* GaBP2 (P-4m2): r2SCAN+D3(BJ) shear sound speed (polycrystalline) 4.853 km/s, Debye characteristic temperature from elastic data 638.2 K
* Al4PAs3 (R3m): GGA-PBEsol shear sound speed (polycrystalline) 3.476 km/s, Debye characteristic temperature from elastic data 409.3 K
* PdMg (P4/mmm): GGA-PBE shear sound speed (polycrystalline) 2.223 km/s, Debye characteristic temperature from elastic data 291.8 K
* Ta2SiGe (Pmm2): GGA-PBEsol shear sound speed (polycrystalline) 2.151 km/s, Debye characteristic temperature from elastic data 286.0 K
* Sc2InAl2N5 (C2/m): PET-OMat-S (machine-learned potential) shear sound speed (polycrystalline) 4.848 km/s, Debye characteristic temperature from elastic data 729.3 K
* beta-SrSi2 (I41/amd): GGA-PBE shear sound speed (polycrystalline) 3.286 km/s, Debye characteristic temperature from elastic data 381.2 K [expt.: SrSi2 (P4332): Debye temperature = 380 K (polycrystal, from elastic constants, quoted from Hashimoto et al.)]
* zinc-blende GaN (F-43m): GFN1-xTB (tight binding) shear sound speed (polycrystalline) 3.176 km/s, Debye characteristic temperature from elastic data 448.2 K [expt.: GaN (P63mc): transverse speed of sound = 4.44 km/s (from the single-crystal elastic constants); GaN (wurtzite, P63mc): Debye temperature = 600 K]
* AgTlSe (Pnma): GGA-PBEsol shear sound speed (polycrystalline) 1.242 km/s, Debye characteristic temperature from elastic data 145.9 K